Comparing methods with experiment: volume

### ZnCl2·3H2O (P-1)
| source | value | notes |
|---|---|---|
| experiment | 12.12 Å³/atom | 100 K, diffraction |
| experiment | 12.34 Å³/atom | 254 K, diffraction |
| experiment | 12.25 Å³/atom | 208 K, diffraction |
| r2SCAN+rVV10 | 11.76 Å³/atom | calculated |

### C6H9N7O3 (P-1)
| source | value | notes |
|---|---|---|
| experiment | 9.78 Å³/atom | 295 K, diffraction |
| r2SCAN+rVV10 | 8.96 Å³/atom | calculated |

### Rb3BS3 (P21/c)
| source | value | notes |
|---|---|---|
| experiment | 29.69 Å³/atom | diffraction |
| r2SCAN | 30.21 Å³/atom | calculated |
| r2SCAN+rVV10 | 29.04 Å³/atom | calculated |

### IrTe2 (C2)
| source | value | notes |
|---|---|---|
| experiment | 23.77 Å³/atom | 100 K, diffraction |
| r2SCAN+rVV10 | 24.35 Å³/atom | calculated |

### Ag8SiS6 (Pna21)
| source | value | notes |
|---|---|---|
| experiment | 19.59 Å³/atom | diffraction |
| PBE0 | 20.25 Å³/atom | calculated |
| r2SCAN+D3 | 19.25 Å³/atom | calculated |
| HSE06+D3 | 18.82 Å³/atom | calculated |
| r2SCAN | 19.83 Å³/atom | calculated |
| HSE06 | 20.3 Å³/atom | calculated |

### Ba3Sr4(BO3)3F5 (P63mc)
| source | value | notes |
|---|---|---|
| experiment | 14.86 Å³/atom | 293 K, diffraction |
| r2SCAN | 14.65 Å³/atom | calculated |

### face-centered cubic Au
| source | value | notes |
|---|---|---|
| experiment | 16.96 Å³/atom | diffraction |
| experiment | 16.88 Å³/atom | 293 K, diffraction |
| r2SCAN | 17.57 Å³/atom | calculated |
| PBEsol | 17 Å³/atom | calculated |
| PBE | 17.95 Å³/atom | calculated |
| HSE06 | 17.56 Å³/atom | calculated |
| PBE0 | 17.59 Å³/atom | calculated |

### SrAl2O(BO3)2 (R32)
| source | value | notes |
|---|---|---|
| experiment | 13.84 Å³/atom | diffraction |
| PBEsol | 13.98 Å³/atom | calculated |
| PW91 | 14.26 Å³/atom | calculated |
| rSCAN | 13.96 Å³/atom | calculated |
| r2SCAN | 13.94 Å³/atom | calculated |
| HSE06 | 13.96 Å³/atom | calculated |